Relaxed structures from a DFT study of interstitial Cr in BaTiO3 (R3m)

They can include metastable forms and reference structures, such as a clean host or a free molecule. Learned potentials proposed many of the starting structures, and made any amorphous part.

A periodic cell (Ba12CrO36Ti12), relaxed in DD-RSH-CAM with forces of up to 0.11 eV/Å left:
61
Lattice="-5.6797 6.5584 -4.6628 2.8399 8.198 4.6628 5.6797 6.5584 -4.6628" pbc="T T T"
Ba 0.035 9.824 -6.964
O 2.837 9.864 -6.912
O 1.473 17.227 -6.854
O -2.835 9.665 -6.78
O 1.398 12.349 -6.845
O -1.289 12.398 -6.786
O 0.006 14.755 -6.841
Ti 0.096 13.18 -5.849
Ba -0.037 6.587 -4.653
O 2.836 6.723 -4.718
Ba 2.829 11.455 -4.667
Ba -5.64 6.574 -4.637
O 4.314 9.046 -4.577
O 1.375 9.064 -4.562
O 4.227 13.946 -4.556
Ba -0.007 16.362 -4.643
O 1.557 18.77 -4.642
O -2.844 6.548 -4.536
O -4.301 9.01 -4.513
O -1.368 9.023 -4.504
O 0.01 11.448 -4.505
O -1.434 13.983 -4.497
O 1.444 13.97 -4.542
O 2.843 16.331 -4.528
Ba -2.812 11.461 -4.281
Ti 5.669 9.82 -3.597
Ti 0.021 9.85 -3.568
Ti 2.829 14.777 -3.541
Ba 5.684 13.114 -2.498
Cr 2.822 4.924 -2.256
Ba -2.842 8.224 -2.315
Ba 2.831 8.242 -2.349
O 4.207 10.646 -2.269
Ba 0.008 13.088 -2.299
O 2.829 13.07 -2.278
O 4.279 15.614 -2.275
O -1.426 5.776 -2.205
O 1.25 5.827 -2.163
O -0.019 8.176 -2.19
O 1.435 10.643 -2.225
O -1.426 10.672 -2.18
O -2.825 13.08 -2.189
O 1.411 15.544 -2.199
O -1.393 15.57 -2.169
Ti 2.876 11.477 -1.308
Ti 5.691 16.369 -1.287
Ti -0.116 6.621 -1.223
Ti -2.847 11.485 -1.173
Ti -0.011 16.276 -1.173
O 4.123 12.216 -0.055
Ba 0.016 9.858 -0.016
O -0.002 4.864 0.141
O 1.466 7.405 0.143
O 2.849 9.779 0.104
O -1.378 12.327 0.142
O 1.349 12.348 0.118
Ti 5.672 13.121 0.485
Ti 2.852 8.204 1.068
Ti 0.007 13.072 1.117
Ba 2.805 11.458 2.309
O 1.39 9.088 2.402

A periodic cell (Ba12CrO36Ti12), relaxed in DD-RSH-CAM with forces of up to 0.11 eV/Å left:
61
Lattice="-5.6797 6.5584 -4.6628 2.8399 8.198 4.6628 5.6797 6.5584 -4.6628" pbc="T T T"
Ba 0.027 9.833 -6.955
O 2.837 9.874 -6.915
O 1.476 17.231 -6.859
O 1.394 12.355 -6.842
O 0.003 14.758 -6.834
O -2.834 9.67 -6.714
O -1.299 12.398 -6.715
Ti 0.095 13.183 -5.83
O 2.838 6.743 -4.735
Ba 2.825 11.455 -4.669
Ba -5.638 6.574 -4.625
Ba -0.042 6.587 -4.641
O 4.315 9.044 -4.58
O 1.375 9.065 -4.567
O 4.221 13.951 -4.563
Ba -0.008 16.362 -4.634
O 1.576 18.758 -4.643
O -2.845 6.549 -4.53
O -4.303 9 -4.497
O -1.366 9.015 -4.492
O 0.016 11.449 -4.491
O -1.424 13.99 -4.477
O 1.443 13.974 -4.533
O 2.844 16.328 -4.525
Ba -2.805 11.458 -4.291
Ti 0.025 9.847 -3.561
Ti 5.661 9.81 -3.592
Ti 2.824 14.785 -3.54
Ba 5.684 13.115 -2.565
Cr 2.824 4.92 -2.313
Ba -2.844 8.224 -2.309
Ba 2.833 8.226 -2.346
O 4.205 10.639 -2.276
Ba 0.005 13.087 -2.292
O 2.828 13.065 -2.281
O 4.279 15.617 -2.279
O -1.427 5.777 -2.209
O -0.015 8.176 -2.194
O 1.433 10.63 -2.227
O -1.423 10.667 -2.185
O -2.827 13.076 -2.191
O 1.412 15.543 -2.192
O -1.396 15.573 -2.161
O 1.256 5.822 -2.103
Ti 2.87 11.473 -1.32
Ti 5.686 16.379 -1.297
Ti -0.12 6.623 -1.222
Ti -2.841 11.486 -1.184
Ti -0.01 16.271 -1.152
O 4.105 12.202 -0.069
Ba 0.017 9.86 -0.019
O -0.009 4.859 0.142
O 1.473 7.415 0.146
O 2.851 9.78 0.103
O -1.376 12.327 0.142
O 1.347 12.347 0.116
Ti 5.672 13.12 0.32
Ti 2.857 8.22 1.076
Ti 0.008 13.066 1.12
Ba 2.816 11.465 2.315
O 1.39 9.097 2.397

A periodic cell (Ba12CrO36Ti12, charge +1, net moment 3 μB), relaxed in DD-RSH-CAM with forces of up to 0.10 eV/Å left:
61
Lattice="-5.6797 6.5584 -4.6628 2.8399 8.198 4.6628 5.6797 6.5584 -4.6628" pbc="T T T"
O 2.854 9.836 -6.911
O -1.434 12.25 -6.92
O 1.338 12.277 -6.876
O -2.848 9.721 -6.827
O -0.026 14.625 -6.826
Ti 0.002 13.045 -5.943
O -2.848 6.551 -4.556
O -1.376 9.006 -4.556
O 1.408 9.046 -4.604
O 4.281 9.07 -4.57
O -0.019 11.402 -4.566
Ba 2.857 11.502 -4.649
O 4.231 13.996 -4.63
O 2.853 6.525 -4.534
O -1.487 13.873 -4.51
O 1.476 13.865 -4.522
O 2.786 16.296 -4.538
Ba 0.003 15.923 -4.341
Ti 0.007 9.823 -3.641
Ti 5.679 9.905 -3.623
Ti 2.846 14.756 -3.596
Ti -2.839 4.975 -3.506
Ti 2.841 5.061 -3.503
Ba 5.69 13.542 -2.628
Ba 2.788 18.002 -2.376
O 1.43 5.75 -2.279
Ba -2.876 8.228 -2.323
O 0.032 8.17 -2.267
Ba 2.877 8.26 -2.326
O -1.488 10.66 -2.261
O 1.487 10.673 -2.267
Ba -0.007 13.07 -2.28
O 2.9 13.082 -2.254
O -1.324 5.787 -2.237
O 4.31 10.67 -2.217
O 7.045 10.658 -2.207
O -1.394 15.546 -2.183
O 1.392 15.539 -2.193
O 4.308 15.654 -2.244
Ti 0.001 6.601 -1.333
Ti 5.686 16.517 -1.259
Ti -2.744 11.558 -1.231
Ti 2.744 11.557 -1.229
Ti -0.001 16.376 -1.175
Cr 5.677 11.487 -1.087
Ba 0.005 9.903 -0.063
Ba 0 0.023 -0.015
Ba 2.826 4.91 0.011
O 1.472 7.441 0.044
O -1.508 12.231 -0.009
O 1.507 12.241 -0.019
Ba 2.846 14.761 -0.039
O 1.375 2.476 0.137
O 0.019 4.899 0.082
O 2.9 9.755 0.118
O 4.339 12.299 0.081
O 7.019 12.289 0.082
Ti 2.837 8.202 1.063
Ba 2.892 11.47 2.296
O 2.782 6.519 2.42
O 1.386 9.1 2.431

A periodic cell (Ba12CrO36Ti12, net moment 2 μB), relaxed in DD-RSH-CAM with forces of up to 0.15 eV/Å left:
61
Lattice="-5.6797 6.5584 -4.6628 2.8399 8.198 4.6628 5.6797 6.5584 -4.6628" pbc="T T T"
O -2.855 9.753 -6.855
O 2.88 9.833 -6.894
O -1.363 12.278 -6.878
O 1.435 12.27 -6.913
O 0.003 14.621 -6.835
Ti -0.032 13.06 -5.933
Ti -2.873 8.253 -5.818
Ti 2.791 8.323 -5.822
O 2.836 6.561 -4.604
O -4.263 9.003 -4.577
O -1.381 9.009 -4.588
O 1.473 9.02 -4.633
O 4.296 9.034 -4.586
O 0.032 11.403 -4.585
Ba 2.834 11.507 -4.634
O 4.219 13.999 -4.603
O 2.825 16.338 -4.583
O 1.373 18.774 -4.622
O -2.822 6.504 -4.515
O -1.449 13.861 -4.537
O 1.49 13.905 -4.517
Ba -0.031 15.942 -4.317
Ti 5.678 9.916 -3.618
Ti 2.836 14.791 -3.586
Ti -2.905 4.977 -3.517
Ti 2.824 5.009 -3.514
Ti -0.08 9.892 -3.54
Ba 5.67 13.576 -2.586
Ba -2.879 8.224 -2.312
O 0.019 8.154 -2.275
Ba 2.857 8.253 -2.322
O -1.321 10.599 -2.35
O 7.016 10.609 -2.309
O 4.315 10.65 -2.274
O -2.853 13.096 -2.27
Ba -0.024 13.082 -2.279
O 4.287 15.662 -2.269
Ba 2.809 18.012 -2.334
O -1.393 5.766 -2.248
O 1.35 5.772 -2.228
O 1.498 10.665 -2.242
O 2.872 13.082 -2.239
O -1.362 15.555 -2.159
O 1.416 15.557 -2.219
Ti -0.017 6.584 -1.342
Ti -2.829 11.528 -1.178
Ti 2.764 11.583 -1.198
Cr 5.693 11.453 -1.139
Ba 2.82 4.948 0.028
Ba 0.016 9.904 -0.025
O 4.262 12.2 -0.026
O 1.46 12.283 0.033
Ba 2.844 14.793 -0.031
Ba 8.47 14.772 -0.029
O 0.002 4.874 0.068
O 1.462 7.424 0.056
O 2.895 9.733 0.122
O -1.336 12.327 0.121
Ti 2.791 8.188 1.103
Ba 2.832 11.462 2.293
O 1.437 9.065 2.382

A periodic cell (Ba12CrO36Ti12, charge +6, net moment 2 μB), relaxed in DD-RSH-CAM with forces of up to 0.17 eV/Å left:
61
Lattice="-5.6797 6.5584 -4.6628 2.8399 8.198 4.6628 5.6797 6.5584 -4.6628" pbc="T T T"
O 1.542 12.278 -6.959
O 1.406 17.127 -6.872
O -1.397 11.686 -6.552
Ti 2.884 8.487 -5.918
Ti 0.413 12.888 -5.742
O 1.451 9.013 -4.754
Ba -0.037 16.222 -4.782
O -2.796 6.599 -4.662
Ba 0.096 6.631 -4.662
O -1.398 9.064 -4.672
Ba 2.973 11.567 -4.66
O 1.416 13.93 -4.715
O 4.189 9.096 -4.641
O 0.1 11.461 -4.572
O 2.909 16.321 -4.589
O 1.432 18.709 -4.615
Ba -3.002 11.273 -4.445
O 3.185 6.388 -3.762
Ti 5.608 9.979 -3.657
Ti -0.198 9.851 -3.614
Ti 3.07 14.857 -3.528
Ba 2.588 8.848 -2.452
Ba -2.828 8.206 -2.391
O -1.421 10.613 -2.356
Ba -0.034 13.083 -2.37
O -1.382 15.467 -2.353
Ba 2.978 17.908 -2.402
O -2.757 3.313 -2.321
Ba 0.019 3.349 -2.34
O -1.201 5.837 -2.28
O 0.005 8.278 -2.341
Ba 5.719 13.125 -2.313
O 2.907 13.206 -2.304
O 1.399 15.585 -2.303
O 4.33 15.569 -2.325
O 5.073 7.527 -2.177
O 4.251 10.758 -2.248
O 1.478 10.913 -2.209
O -2.874 12.95 -2.212
Cr 3.551 6.514 -1.975
O 1.756 6.131 -1.847
Ti -0.056 6.742 -1.258
Ti -2.9 11.435 -1.276
Ti 2.844 11.724 -1.286
Ti 0.071 16.241 -1.346
O 3.59 7.203 -0.283
Ba 0.029 9.989 -0.063
O -1.355 7.427 0.016
O 1.487 12.427 0.046
O 4.304 12.397 0.038
Ba -2.8 14.771 -0.033
O 0.007 4.915 0.066
O -1.288 12.355 0.052
O 1.216 2.449 0.199
O 1.266 7.528 0.186
O 2.848 9.83 0.163
Ti 0.05 13.169 0.947
Ti 5.739 12.686 1.039
Ti 2.773 8.419 1.213
O 5.572 11.344 2.325
O 1.441 9.027 2.414
